GeSi2As in P-3m1; r2SCAN+D4; bulk modulus B_0 48 GPa
α-titanium monoxide; r²SCAN; bulk modulus B_0 207 GPa
trigonal GeSiTe3 in P-31m, #162; r2SCAN+rVV10; bulk modulus B_0 31 GPa
rhombohedral Sr6ScGa(BO3)6 in R-3, #148; r²SCAN; bulk modulus B_0 97 GPa
monoclinic Pb7Mn4O15 in Pc, #7; r2SCAN+U; bulk modulus B_0 66 GPa
trigonal BaGaBi in P3m1, #156; r²SCAN; bulk modulus B_0 35 GPa
cubic silver in Fm-3m, #225; r²SCAN; bulk modulus B_0 103 GPa [experiment: bulk modulus = 100 GPa (approximate value)]
hexagonal Ti2InP in P6_3/mmc, #194; r²SCAN; bulk modulus B_0 105 GPa
orthorhombic CsPrMgS3 in Cmcm, #63; r2SCAN+rVV10; bulk modulus B_0 28 GPa
hexagonal Mo2SiP in P-6m2, #187; r²SCAN; bulk modulus B_0 218 GPa
monoclinic KDy2CuO4 in P2/m, #10; r2SCAN+U; bulk modulus B_0 97 GPa
triclinic ordered Ge0.3125Si0.6875 in P1, #1; r²SCAN; bulk modulus B_0 89 GPa
monoclinic CaHf3S6 in C2/m, #12; PBEsol; bulk modulus B_0 53 GPa
hexagonal Ti3N in P6_322, #182; r²SCAN; bulk modulus B_0 169 GPa
orthorhombic GaAl2N3 in Cmc2_1, #36; r²SCAN; bulk modulus B_0 206 GPa
rock-salt ScSe in Fm-3m; r²SCAN; bulk modulus B_0 88 GPa
monoclinic Sm3Ni6Sb5 in P2_1/m, #11; r2SCAN+rVV10; bulk modulus B_0 110 GPa
rhombohedral InGeSe in R-3m, #166; r2SCAN+rVV10; bulk modulus B_0 35 GPa
LaZn12Al in Fm-3c; LDA; bulk modulus B_0 101 GPa
rock-salt MgS in Fm-3m; r2SCAN+rVV10; bulk modulus B_0 82 GPa [experiment: bulk modulus = 78.9 GPa (powder, high-pressure equation of state)]
monoclinic TlIn2P3S12 in C2, #5; r2SCAN+rVV10; bulk modulus B_0 26 GPa
orthorhombic SrMgCd2O4 in Pmn2_1, #31; r²SCAN; bulk modulus B_0 94 GPa
orthorhombic NaGaSn2 in Pna2_1, #33; r²SCAN; bulk modulus B_0 40 GPa
hexagonal Ba5Nb2O9 in P6_3/mmc, #194; r²SCAN; bulk modulus B_0 71 GPa
rhombohedral vanadium oxyhydroxide in R3m, #160; r2SCAN+rVV10; bulk modulus B_0 97 GPa
hexagonal scandium bromide in P6_3/mcm, #193; r2SCAN+rVV10; bulk modulus B_0 14 GPa
orthorhombic TlBiO2 in Pbcm, #57; r²SCAN; bulk modulus B_0 19 GPa
tetragonal AgCuZnAlSe4 in I-4, #82; r2SCAN+rVV10; bulk modulus B_0 68 GPa
cubic ThOs2 in Fd-3m, #227; r²SCAN; bulk modulus B_0 224 GPa
orthorhombic InSbSe in Pnma, #62; r2SCAN+rVV10; bulk modulus B_0 29 GPa
Y2Hf2N3 in C2/m; r²SCAN; bulk modulus B_0 166 GPa
rhombohedral Ca3SiO5 in R3m; r²SCAN; bulk modulus B_0 109 GPa